Simulation summary

crystal & space group & theory & result & experiment \\
\hline
Pa2S5 & C2/c & r2SCAN & calculated direct band gap 0.51 eV; calculated SOC-corrected band gap 0.39 eV & - \\
InMoOF2 & P4/mmm & r2SCAN+U & calculated direct band gap 1.45 eV & - \\
Bi2CdMgRb2 & #115 & r2SCAN+rVV10 & calculated direct band gap 0.29 eV; calculated SOC-corrected band gap 0.00 eV & - \\
BiYTeO6 & #163 & HSE06 & calculated direct band gap 3.46 eV; calculated SOC-corrected band gap 3.02 eV; calculated minimum direct band gap with spin-orbit coupling 3.02 eV & - \\
NiBiSr2O6 & #14 & HSE06 & calculated direct band gap 1.51 eV & - \\
Cr4Cs2O13 & #14 & HSE06 & calculated direct band gap 3.24 eV; calculated SOC-corrected band gap 3.24 eV & - \\
C18H20CuN4O6 & P-1 & HSE06 & calculated direct band gap 3.84 eV & - \\
TaBiCa2O6 & #148 & HSE06 & calculated direct band gap 3.43 eV; calculated SOC-corrected band gap 2.97 eV; calculated minimum direct band gap with spin-orbit coupling 2.97 eV & - \\
CuBaF5 & #74 & r2SCAN & calculated direct band gap 1.46 eV & - \\
BiK2SbS4 & #10 & HSE06 & calculated direct band gap 2.07 eV; calculated SOC-corrected band gap 1.33 eV; calculated minimum direct band gap with spin-orbit coupling 1.76 eV & - \\
Tl2WOCl5 & I4mm & HSE06 & calculated direct band gap 2.63 eV & - \\
PbGaO(BO3) & Pnma & HSE06 & calculated direct band gap 4.44 eV; calculated SOC-corrected band gap 4.16 eV; calculated minimum direct band gap with spin-orbit coupling 4.23 eV & - \\
C5H12Cl2N4OZn & #2 & HSE06 & calculated direct band gap 5.86 eV; calculated SOC-corrected band gap 5.77 eV & - \\
Sr2Eu2Bi2O & I4/mmm & HSE06 & calculated direct band gap 0.81 eV & - \\
C6H4HgN4S2 & #15 & HSE06 & calculated direct band gap 3.49 eV; calculated SOC-corrected band gap 3.46 eV; calculated minimum direct band gap with spin-orbit coupling 3.46 eV & - \\
Pb2CoPuO6 & C2/m & HSE06 & calculated direct band gap 1.95 eV & - \\
MoK3H8 & #121 & HSE06 & calculated direct band gap 3.11 eV & - \\
TiZrPb2O6 & #107 & HSE06 & calculated direct band gap 3.87 eV; calculated SOC-corrected band gap 3.12 eV; calculated minimum direct band gap with spin-orbit coupling 3.59 eV & - \\
PaGaI6 & #12 & r2SCAN+rVV10 & calculated direct band gap 1.01 eV; calculated SOC-corrected band gap 0.84 eV & - \\
MgTl6Cl8 & #225 & HSE06 & calculated direct band gap 3.35 eV; calculated SOC-corrected band gap 3.14 eV; calculated minimum direct band gap with spin-orbit coupling 3.14 eV & - \\
H14B12O12 & P21/c & r2SCAN+rVV10 & calculated direct band gap 2.49 eV & - \\
SnCu2F8 & #12 & HSE06 & calculated direct band gap 4.41 eV; calculated SOC-corrected band gap 4.00 eV & - \\
In3Tl3GeBr8 & #166 & r2SCAN+rVV10 & calculated direct band gap 1.90 eV; calculated SOC-corrected band gap 1.77 eV & - \\
C13H11ClO3S & #2 & r2SCAN+rVV10 & calculated direct band gap 3.77 eV & - \\
HfNpNa2N4 & #10 & HSE06 & calculated direct band gap 2.34 eV & - \\
SnHPO4 & #14 & HSE06 & calculated direct band gap 4.45 eV; calculated SOC-corrected band gap 4.42 eV; calculated minimum direct band gap with spin-orbit coupling 4.42 eV & - \\
GaCd2AgSe4 & #8 & HSE06 & calculated direct band gap 0.67 eV; calculated SOC-corrected band gap 0.64 eV; calculated minimum direct band gap with spin-orbit coupling 0.64 eV & GaCd2AgSe4 (Pmn21): band gap = 1.7 eV (293 K, optical absorption edge) \\
RbCsF3 & #8 & HSE06 & calculated direct band gap 3.23 eV & - \\
Sc2CsCl7 & #11 & HSE06 & calculated direct band gap 4.81 eV; calculated SOC-corrected band gap 4.68 eV & - \\
GaC4N2H4I3 & #2 & HSE06 & calculated direct band gap 3.32 eV; calculated SOC-corrected band gap 3.14 eV; calculated minimum direct band gap with spin-orbit coupling 3.15 eV & - \\
Sn4Sr4O11 & #6 & HSE06 & calculated direct band gap 1.42 eV; calculated SOC-corrected band gap 0.63 eV; calculated minimum direct band gap with spin-orbit coupling 1.42 eV & - \\
CaCeNb2O8 & I-4 & HSE06 & calculated direct band gap 3.24 eV; calculated SOC-corrected band gap 3.08 eV; calculated minimum direct band gap with spin-orbit coupling 3.11 eV & - \\